DFT results

* In3BN2P2 [P-4m2], -1.5% biaxial strain in the (001) plane: PBEsol electronic density of states near the Fermi level (within about 0.2 eV) 0.144 states/eV per atom, ΔE vs. the undeformed cell 3.826 meV/atom, mean biaxial stress (tension positive) -2.401 GPa
* Ga2Ru [Fddd, orthorhombic]: r2SCAN (remark: without LO-TO splitting) top zone-centre optical mode 294 cm-1
* Cd5SrSe6 [C2/m, monoclinic]: HSE06 theoretical electronic band gap 1.32 eV
* La3AuZn2 [P4/mmm]: r2SCAN+D3(BJ)-ATM electronic density of states near the Fermi level (within about 0.2 eV) 0.903 states/eV per atom
* Ga2Cu4Pt5Ni [C2/m, monoclinic], at a pressure of 12 GPa: r2SCAN+SOC V/N 12.7 Å^3/atom
* Na2AgAs [Cmcm]: r2SCAN heat of formation -0.47 eV/atom
* WGe2 [I4/mmm, tetragonal], under uniaxial strain of +1.5% in the [100] direction, other dimensions fixed: r2SCAN mean nearest-neighbour distance 2.673 Å, shortest Ge–X distance (X in the first shell) 2.653 Å, distance from Ge to its farthest first-shell neighbor 2.770 Å
* Al3In3AsN4Sb [Cm, monoclinic]: r2SCAN (remark: doubtful: the cell and its end members may not have kept one structure) energy of mixing ΔE_mix (reference states: In3Al3As5Sb and In3Al3N5Sb, both in space group Cm) 92.37 meV/atom
* Al3Ir2Mg [P4/mmm, tetragonal]: MACE-MPA-0 (machine-learned potential) elastic stiffness constant C44 41.81 GPa, νH 0.300, longitudinal wave speed cL in a polycrystal 4.734 km s⁻¹, transverse acoustic velocity vT in polycrystalline form 2.531 km s⁻¹, Debye temperature derived from elastic moduli 338.4 K
* BiSbOS2 [Ima2, orthorhombic]: vdW-DF3-opt1 theoretical lowest direct band-gap energy E_dir 1.274 eV
* Ga4Ni3CoGe4 [I-42m, tetragonal]: PBEsol theoretical electronic band gap 0.00 eV
* Al5C3N [P6_3mc, hexagonal], uniaxial [11-20] strain of -0.5%: r2SCAN lowest optical phonon frequency at Γ (imaginary shown as negative) 84.50 cm-1, mean clamped-ion dielectric constant 6.467, long-wavelength refractive index n∞ averaged over polarisation directions 2.543
* BeAt2 [C2/c, monoclinic]: r2SCAN+D3(BJ) unit-cell edge length a 8.759 Å, lattice constant b 11.65 Å, c 6.181 Å, ρ 6.371 g/cc, mean nearest-neighbour distance 2.521 Å, average distance from Be to its 4 nearest neighbors 2.521 Å
* AlNaSe2 [P-3m1, trigonal]: MS2 V/N 20.9 Å^3/atom; vs observed: AlNaSe2 (C2/c): volume 24.88 Å³/atom (diffraction)
* BiCa4Te2I [I4/mmm, tetragonal]: PBEsol heat of formation -1.45 eV/atom
* MgTi2Rh3 [P4/mmm]: r2SCAN theoretical electronic band gap 0.00 eV